Computed values

crystal	space group	system	theory	remark	result	measured
cesium gold oxide (Cs3AuO)	P6_3/mmc, no. 194	-	SevenNet-l3i5+D3(BJ) (machine-learned potential)	-	volume 36.4 Å³ per atom	volume 37.49 Å³/atom (diffraction)
Sc3AsTe3(010) surface	P2_1/m, no. 11	3.9 Å film	LDA	-	ionization potential 5.35 eV	-
Rh4NiZn intermetallic	C2/m, no. 12	(010) facet, 15.7 Å film	HSE06	-	work function 4.18 eV	-
Cu2CdGeTe4	I-42m	In substituting for Cu, 1 in 8	WC	-	theoretical gap between filled and empty levels 0.000 eV	-
Ag2Cu3	P42/m	Cd substituting for Cu (next to 6 Ag and 6 Cu), 1 in 18	r2SCAN	-	substitution energy -0.07 eV	-
M'-TaGdO4	-	La_Ta defect, 1 in 4	PBEsol	-	lattice constant a 5.262 Å; lattice constant b 5.450 Å; lattice constant c 5.399 Å; mean distance from the doped site to its 6 nearest neighbours 2.366 Å; change in volume per atom 3.359 %	-
TiPdGe	P31m	Pt substituting for Ti, 1 in 9	r2SCAN	-	density of states within about 0.4 eV of the Fermi level 0.650 states/eV per atom	-
IrBiTe	P213	-	r2SCAN	-	lattice constant a 6.567 Å; density 12.40 g/cm³; mean distance to the nearest neighbour 2.706 Å; shortest distance between two atoms 2.683 Å	IrBiTe (pyrite type, Pa-3): density 12.79 g/cm³ (298 K, X-ray density)
barium bismuth sulfide (Ba2Bi2S5)	C2/m, no. 12	(110) facet, 9.7 Å film	HISS+SOC	-	ionization potential 4.36 eV	-
CdBa2PoO6	Fm-3m, no. 225	As_Po defect, 1 in 4	LDA	doubtful	net spin moment of the cell 0.000 μB; largest spin moment on one atom 0.000 μB	-
CaScHf2N4	Imma	neutral Hf-on-Sc antisite, 32-atom cell, from the pure elements	HSE06	doubtful: it includes the strain energy of another functional's geometry	defect formation energy 0.71 eV	-
tantalum tungsten nitride (TaWN2)	P3m1, no. 156	-	HSE06	doubtful: it includes the strain energy of another functional's geometry	energy of formation -0.31 eV per atom	-